| crystal | space group | system | method | remark | result | measured |
|---|---|---|---|---|---|---|
| trigonal PbCdSSe | P3m1 | with the lattice vectors of PbZnSSe | GLLB-SC | - | me* 0.14 m_0 | - |
| WVTe₄ | - | two-dimensional crystal | r2SCAN | - | density of states within about 0.2 eV of the Fermi energy 0.280 states/eV per atom; spin polarisation in the vicinity of the Fermi level -58.68 %; mean in-plane stiffness (2D Young's modulus) 67.20 N/m; highest spin moment of any atom 1.269 μ_B | - |
| hexagonal CaHfFe₄ | P-6m2 | FM state | PBE | - | magnetization M 1.13 μB per atom | - |
| tetragonal PbZnSnSe₄ | I-4 | - | PET-MAD-S 1.6+D3(BJ) (machine-learned potential) | without LO-TO splitting | highest phonon wavenumber at q = 0 (without LO–TO splitting) 228 cm-1 | - |
| orthorhombic ZnIn₂S₂Se₂ | Cmm2 | - | LDA | - | bulk modulus B0 46 GPa | - |
| monoclinic Mo₃ReS₅Se₃ | Cm | (100) in-plane biaxial strain of -1.2% | PBE+D3(BJ) | - | V/N 17.7 Å3/atom | - |
| tetragonal Co₂TlS₂ | I4/mmm | - | rev-vdW-DF2 | - | magnetization M 0.34 μB per atom | net moment 0.328 μB/atom (from the saturation magnetisation) |
| trigonal Pb₄HgSnS₆ | P-3m1 | - | PBEsol | - | V/N 24.8 Å3/atom | - |
| Li2O | Fm-3m | - | GW (G₀W₀@PBE) | - | theoretical Eg 7.38 eV | band gap 8.0 eV (single crystal) |
| ZnMn2Te4 | Fd-3m | - | PBE | - | density of states within about 0.4 eV of the Fermi energy 0.478 states/eV per atom; spin polarisation in the vicinity of the Fermi level 41.96 %; highest spin moment of any atom 3.682 μ_B | - |
| orthorhombic Ba₃Ti₂SnO₉ | Cmmm | (001) in-plane biaxial strain of -3% | PBE | - | maximum first-shell bond length around titanium 2.092 angstrom; (001) out-of-plane strain 2.351 % | - |
| tetragonal Zn₂TiSiO₆ | P4/mmm | - | rigid-ion Morse (force field) | - | softest optical mode frequency at q = 0 (negative if unstable) -255.5 cm-1 | - |
| tetragonal NbSiC₂ | P-4m2 | - | r2SCAN | - | V/N 12.4 Å3/atom | - |
| monoclinic ordered W₀.₅Mo₀.₅S₁.₇₅Se₀.₂₅ | Pm | -3% strain along the [010] axis, no transverse cell relaxation | PBE+D3(BJ) | - | mean nearest-neighbor separation 2.398 angstrom; minimum distance from W to its nearest neighbors 2.385 angstrom; maximum first-shell bond length around tungsten 2.514 angstrom | - |
| Ba2Cu3O4Cl2 | I4/mmm | - | LDA | - | V/N 18.1 Å3/atom | volume 19.10 Å³/atom (diffraction) |
| hexagonal ordered MnP₀.₅As₀.₅ | P-6m2 | - | SevenNet-l3i5 (machine-learned potential) | - | C44 90.58 GPa; Poisson's ratio (Voigt–Reuss–Hill average) 0.298; speed of sound (longitudinal, polycrystalline) 5.232 km s⁻¹; transverse acoustic velocity vT in polycrystalline form 2.806 km s⁻¹; Debye characteristic temperature from elastic data 382.1 K | - |
| monoclinic WS₂ | P2₁/c | -3% [001] uniaxial strain | GFN1-xTB (tight binding) | - | density of states within about 0.4 eV of the Fermi energy 0.213 states/eV per atom; strain energy per atom 8.512 meV per atom; uniaxial stress (tension positive) -5.736 GPa | - |
| tetragonal GeBiInTe₄ | I-4m2 | P = 2 GPa | MACE-MPA-0 (machine-learned potential) | - | V/N 31.5 Å3/atom | - |
| Sc2In | P63/mmc | +1% biaxial strain in the (11-20) plane, other dimensions held | PBEsol | - | mean nearest-neighbor separation 2.973 angstrom; minimum distance from Sc to its nearest neighbors 2.893 angstrom; maximum first-shell bond length around scandium 3.314 angstrom | - |
| tetragonal perovskite SrRuO₃ | I4/mcm | (001) in-plane biaxial strain of +2.25% | PBEsol | - | V/N 12.1 Å3/atom | unstrained SrRuO3 (Pnma): volume 12.08 Å³/atom (diffraction) |
| trigonal Co₅Ag₂Cu | P3m1 | - | MACE-MPA-0 (machine-learned potential) | - | C44 36.36 GPa; Poisson's ratio (Voigt–Reuss–Hill average) 0.332; speed of sound (longitudinal, polycrystalline) 4.820 km s⁻¹; transverse acoustic velocity vT in polycrystalline form 2.418 km s⁻¹; Debye characteristic temperature from elastic data 343.2 K | - |
| K4ZnAsP | R3m | -1.5% uniaxial strain along [11-20] | PBE0@PBE | - | theoretical Eg^dir 2.195 eV | - |
| YInGaN3 | C2/m | at 3 GPa | PBEsol | - | harmonic mean of the directional hole effective masses 0.644 m_0 | - |
| monoclinic In₃Ag₅O₄ | Cm | - | MACE-MPA-0 (machine-learned potential) | doubtful: it relaxed to a cell whose proportions differ from the given one's by over 8%; without LO-TO splitting | highest phonon wavenumber at q = 0 (without LO–TO splitting) 480 cm-1 | - |
| hexagonal TiMoS₄ | P-6m2 | with the lattice vectors of WMoS₄ | optB88-vdW | doubtful | density of states within about 0.2 eV of the Fermi energy 0.142 states/eV per atom | - |
| CuCrO2 | C2/m | - | HSE06 | - | highest spin moment of any atom 2.872 μ_B | CuCrO2 (R-3m): ordered moment 2.8 μB (for Cr, give or take 0.2, the largest moment of an elliptical helix, at 5 K, by neutron diffraction, on a single crystal) |
| tetragonal RuCu₂Al₆ | I4/mmm | P = 3 GPa | LDA | - | lattice parameter a 3.996 angstrom; lattice parameter c 17.27 angstrom; density 4.697 g/cm³; mean nearest-neighbor separation 2.454 angstrom | - |
| hexagonal ordered InTe₀.₅Se₀.₅ | P-6m2 | - | r2SCAN+D3(BJ) | - | lattice parameter a 4.172 angstrom; lattice parameter c 34.83 angstrom; density 5.519 g/cm³; mean nearest-neighbor separation 2.739 angstrom; minimum distance from Te to its nearest neighbors 2.813 angstrom; maximum first-shell bond length around tellurium 2.814 angstrom | - |
| trigonal TiTaAlC | P-3m1 | - | PET-OMat-S (machine-learned potential) | - | enthalpy of formation -0.65 eV/atom | - |
| CuPt-ordered In₀.₅Ga₀.₅Sb | R3m | +2% [11-20] uniaxial strain | PET-OMat-S (machine-learned potential) | without LO-TO splitting | highest phonon wavenumber at q = 0 (without LO–TO splitting) 191 cm-1 | - |
| CsCl-type CuZr | - | (111) in-plane biaxial strain of -1% | PBEsol | - | lattice parameter a 3.215 angstrom; density 7.738 g/cm³; mean nearest-neighbor separation 2.771 angstrom; minimum distance from Cu to its nearest neighbors 2.771 angstrom; maximum first-shell bond length around copper 2.822 angstrom; (111) out-of-plane strain 1.042 % | unstrained CuZr (amorphous): density 7.3 g/cm³ (melt-spun metallic glass ribbon); unstrained CuZr (CsCl type, Pm-3m): a = 3.262 Å |
| trigonal Ag₂PbAsI | P3m1 | - | PBEsol | - | harmonic mean of the directional hole effective masses 0.244 m_0; Voigt–Reuss–Hill shear modulus 13.58 GPa; E_VRH 36.63 GPa; C11 65.98 GPa; C12 32.27 GPa | - |